DFT results

We ran r2SCAN+rVV10 on KMg2BiTe (#62) and found that its magnetization M is 0.0 Bohr magnetons per atom.
When the (211) surface of Ni3Si (Pm-3m) (no spin) is calculated with r2SCAN meta-GGA, the work function is 4.8 eV.
We ran r2SCAN meta-GGA on Co3Ir (P21/m) and found that its atomic volume is 12 Å³/atom.
When Mg24Zn4CrV3O32 (#139) is calculated with r2SCANh, the atomic volume is 9 Å³/atom.
When Zn3Be4O7 (#173) is calculated with r2SCAN meta-GGA, the atomic volume is 9 Å³/atom.
We ran r2SCAN meta-GGA on BaCu3 (#147) and found that its formation energy from the elements is 0.1 eV/atom.
We ran an estimate of Ce³⁺'s light (PBEsol ΔSCF and a learned potential's force constants, scaled to measurement) on Li5Y5Al4Si2P4N20 (#82) and found that its predicted energy of the 5d–4f luminescence of Ce³⁺ is 2.34 eV.
We ran r2SCANh on CuMg12BS14 (#1) and found that its calculated VBM–CBM gap is 3.0 eV.
We ran r2SCAN meta-GGA on Ba2CdHfO5 (#46) and found that its K0 is 107 GPa.
We ran r2SCAN+rVV10 on Cd(OH)Cl (P-3m1) and found that its K0 is 34 GPa.
When Y5AlSi6O21 (#5) is calculated with DFT (PBEsol), the rigidity modulus is 59 GPa and the Young's modulus of elasticity is 156 GPa.
We ran r2SCAN+rVV10 on Zr2N2Te (#194) and found that its magnetization M is 0.0 Bohr magnetons per atom.
When Cr3Be3C (Fd-3m) is calculated with r2SCAN meta-GGA, the magnetization M is 0.0 Bohr magnetons per atom.
When BSe (#36) is calculated with r2SCAN+D4, the theoretical density is 4.47 g cm⁻³ and the energy above the lowest-energy combination of other phases is -51 meV per atom.
We ran r2SCAN meta-GGA on the (101) face of MgSO4 (#141) and found that its specific surface energy is 0.5 J/m^2.
We ran HSE06 hybrid DFT on LaAl3O6 (C2/c) and found that its calculated smallest direct band-gap energy Eg,dir is 5.79 eV, its theoretical density is 4.01 g cm⁻³ and its energy above the lowest-energy combination of other phases is 83 meV per atom.
When Te6S3O20 (Pm) is calculated with r2SCAN+D4, the exfoliation energy is 34.9 meV Å⁻² and the exfoliation energy excluding the vdW contribution is 21.6 meV Å⁻².
When NbRuBe (#51) is calculated with r2SCAN meta-GGA, the theoretical density is 8.65 g cm⁻³, the energy above the lowest-energy combination of other phases is 19 meV per atom, the cohesive energy per atom is 5.97 eV/atom and the density of states at the Fermi level is 0.29 per eV per atom.
We ran r2SCAN meta-GGA on Nb4CuC3Sb (#156) and found that its magnetization M is 0.0 Bohr magnetons per atom.
We ran r2SCAN+rVV10 on Sc2Zr2C3Cl2 (P-3m1) and found that its rigidity modulus is 46 GPa and its Young's modulus of elasticity is 116 GPa.
When Tb2OSeF2 (#176) is calculated with r2SCAN meta-GGA (remark: 4f moments left out), the magnetization M is 0.0 Bohr magnetons per atom.
When Fe3Rh2Ga (#71) is calculated with r2SCAN meta-GGA, the maximum local magnetic moment is 3.17 μB, the saturation magnetization is 1.45 T, the unsigned degree of spin polarisation at EF is 37 % and the energy of the lowest non-ferromagnetic order relative to the ferromagnetic state is 60 meV per magnetic atom.
When the (100) face of Sc6ReN8 (#225) is calculated with r2SCAN meta-GGA, the specific surface energy is 1.1 J/m^2.
When Cs2MgAu9 (Pmm2) is calculated with DFT (PBEsol), the formation energy from the elements is -0.2 eV/atom.
We ran r2SCAN meta-GGA on the (0001) face of MgPdBr6 (#163) and found that its ionisation energy is 7.4 eV.
We ran r2SCAN meta-GGA on Hf3Os2AgBi (#129) and found that its atomic volume is 20 Å³/atom.
When Mg3Zn5Pt4O16 (Cmm2) is calculated with r2SCAN meta-GGA, the K0 is 165 GPa.
When Lu2Sc2C3 (#199) is calculated with r2SCAN+rVV10, the magnetization M is 0.0 Bohr magnetons per atom.
When a substitutional lead impurity at the bismuth site (Pb_Bi) in CaBi2O4 (#15) is calculated with the study of a defect (r2SCAN, against HSE06's band edges, with one trapped carrier's self-interaction removed), the acceptor PL peak energy is 1.88 eV and the formation energy of the defect with the Fermi level at mid-gap, under growth conditions that favour it is 0.25 eV.
We ran r2SCAN meta-GGA on Rb3GdSc2O6 (I-42d) and found that its atomic volume is 20 Å³/atom.
When MgSiP2 (#33) is calculated with HSE06 hybrid DFT, the atomic volume is 21 Å³/atom. In the lab, MgSiP2 (I-42d) shows a volume of 20.65 Å³/atom (diffraction).
When BaMg3Mo6O16 (R-3m) is calculated with r2SCAN meta-GGA, the theoretical density is 5.03 g cm⁻³ and the cohesive energy per atom is 5.62 eV/atom.